Computed values

crystal, space group, system, theory, result, experimental value
Cd4LaY, F-43m, -, GGA-PBEsol, V/N 24 A^3/atom, -
Al1 Hg1 Se1 Te3 Tl1, "P1, no. 1", -, GGA-PBEsol, formation energy -0.3 eV/atom, -
W, "Im-3m, no. 229", uniaxial strain ∥ [111]: +1%, r²SCAN, V/N 16 A^3/atom, "unstrained W (Im-3m): volume 15.85 Å³/atom (298 K, diffraction)"
alpha-CdSO₄, -, under 4 GPa, GGA-PBEsol, θ_D^el 372.4 K, -
As6 Ga5 In3 P2, "R3m, no. 160", shear strain of +2.4% between the [1-100] and [0001] directions, r²SCANh, calculated band gap 0.8 eV, -
Sn4F4I3Br, Cm, -, r²SCAN+rVV10, lowest q = 0 optical phonon frequency ν_opt (minus sign if imaginary) -49.39 1/cm, -
ordered Bi₂Se₀.₅Te₂.₅, "C2/m, no. 12", -, LDA, V/N 33 A^3/atom, -
Ge2 Ta2 Ti1 Zr1, "I4mm, no. 107", -, r²SCAN, formation energy -0.6 eV/atom, -
Ga1 P1 Sr1, "P4/nmm, no. 129", -, HSE, calculated band gap 0.0 eV, -
PbSiS4, I-4, -, HSE, formation energy -0.4 eV/atom, -
Ta1 Te4, "P4/mcc, no. 124", "ε = +1.6% along [001], all other strain components zero", HISS+SOC, E_strained − E_unstrained 2.311 meV/atom; axial stress under uniaxial loading (tensile positive) 1.609 GPa, -
H1 N1 Pb2, "P-3m1, no. 164", -, vdW-DF2, formation energy 0.4 eV/atom, -